Cr2N (P-31m); PBEsol; lattice constant a: 4.726 Å; lattice constant c: 4.351 Å [lab value: a = 4.806, c = 4.479 Å (hexagonal)]
hexagonal Cs$_2$W$_3$O$_9$(TeO$_3$) (P6$_3$); vdW-DF-cx; lattice constant a: 7.352 Å; lattice constant c: 12.303 Å [lab value: a = 7.328, c = 12.408 Å (296 K, diffraction)]
ZrGeTe4 (Cmc21); LAK; lattice constant a: 4.098 Å; lattice constant b: 17.274 Å; lattice constant c: 11.383 Å [lab value: a = 3.986, b = 15.95, c = 11.021 Å (orthorhombic layered, single crystal XRD, on the paper's own axes)]
Hg7InS6Cl5 (P-1); SCAN; lattice constant a: 7.489 Å; lattice constant b: 10.658 Å; lattice constant c: 13.859 Å; cell angle α: 109.84 degrees; cell angle β: 106.05 degrees; cell angle γ: 92.74 degrees